First-principles data

Compound, Space group, Case, Theory, Remark, Result, measured
Sr4Ru2CoNiSi4, P1, -, HSE, -, calculated bandgap energy 0.00 eV, -
Sr4BaS5, "I4/mmm, #139", -, GGA-PBEsol, -, elastic-constant Debye temperature TD 313.4 K, -
SnSb4Se7, "P-3m1, #164", -, rev-vdW-DF2, without LO-TO splitting, highest phonon wavenumber at q = 0 (without LO–TO splitting) 199 cm⁻¹, -
Sr4ZnCdPb4O2S12, "P-4, #81", -, MACE-MPA-0 (machine-learned potential), -, atomic volume 26.7 Å3/atom, -
Mn2Pd12BiSb, "I4/mmm, #139", "spin-polarized, FM", GGA-PBEsol, -, net spin moment 0.58 Bohr magnetons per atom, -
C8H8BrNO2, "P21, #4", at 2 GPa, r²SCAN+D3(BJ), without LO-TO splitting, highest phonon wavenumber at q = 0 (without LO–TO splitting) 3621 cm⁻¹, -
SeS2 (selenium disulfide), "P-3m1, #164", -, HSE06+D3(BJ), doubtful: it includes the strain energy of another functional's geometry, enthalpy of formation 0.30 eV atom⁻¹, -
Mg2Ge5ZnO8, "P4mm, #99", at 1 GPa, rev-vdW-DF2, -, atomic volume 13.7 Å3/atom, -
Sr2YScAg4Zn4, "C2/m, #12", -, HISS, -, atomic volume 23.6 Å3/atom, -
VMo5Si2, "P-4m2, #115", -, r²SCAN+rVV10, doubtful: it includes the strain energy of another functional's geometry, enthalpy of formation -0.40 eV atom⁻¹, -
AuGe4GaSb4, "P2, #3", at 3 GPa, HSE03, -, mean density of states in a window of roughly ±0.2 eV centred on EF 0.371 states/eV per atom, -
Pb2TiO4, I4/mmm, -, LDA+U, -, calculated bandgap energy 1.68 eV, -
BaPdSn2, "Cmcm, #63", -, GGA-PBEsol, -, bulk elastic modulus 61 GPa, -
AgH2OCl, "Pmma, #51", -2% (001) biaxial strain, PET-MAD-S 1.6 (machine-learned potential), -, atomic volume 14.0 Å3/atom, -
KTaSe2, "P63/mmc, #194", -, SG4, -, atomic volume 22.0 Å3/atom, -
HfZrO4 (HZO), "I41/a, #88", +0.5% (001) biaxial strain, GGA-PBEsol, -, minimum optical phonon frequency ω_min at the Γ point (imaginary modes negative) 82.99 cm⁻¹; mean high-frequency relative permittivity 5.371; direction-averaged n(0) 2.318; double refraction (ne − no) -0.128, -
Sn4N2TeSe, P-6m2, -, HSE, doubtful, mean density of states in a window of roughly ±0.2 eV centred on EF 0.365 states/eV per atom, -
CoPdAu2In, "P3m1, #156", uniaxial strain ∥ [0001]: -2%, r²SCAN, -, net spin moment 0.00 Bohr magnetons per atom, -
MgGeO3 (magnesium metagermanate), "R32, #155", -, r²SCAN, -, ρ_calc 5.015 g cm⁻³; avg. NN distance rNN 1.924 Å; lattice constant a 4.993 Å; lattice parameter c 13.34 Å; average of the 6 shortest interatomic distances from the Mg site 2.075 Å, "MgGeO3 (ilmenite, R-3): density = 4.97 g/cm³"
C6H18Cl4P2Si, "P21/c, #14", at 1 GPa, HSE06+D3, -, atomic volume 10.4 Å3/atom, "C6H18Cl4P2Si (P21/c) at ambient pressure: volume = 11.17 Å³/atom (120 K, diffraction)"
hexagonal cadmium telluride, -, under +2.4% shear between [11-20] and [1-100], r²SCAN, -, hole effective mass (harmonic mean over directions) 0.252 m0; strain energy per atom 0.822 meV per atom; shearing stress (τ) 0.315 GPa, unstrained CdTe (F-43m): hole mass = 0.72 mₑ (of the heavy hole)
InAl2N2Sb, "Cm, #8", -, r²SCAN+SOC, -, atomic volume 18.2 Å3/atom, -
FeCo4Pt, "F-43m, #216", in the NbCo4Pt lattice, r²SCAN, -, net spin moment 1.86 Bohr magnetons per atom, -
Ag4Mg5Al, "P4/mmm, #123", -, MS-B86bl, doubtful: it includes the strain energy of another functional's geometry, enthalpy of formation -0.22 eV atom⁻¹, -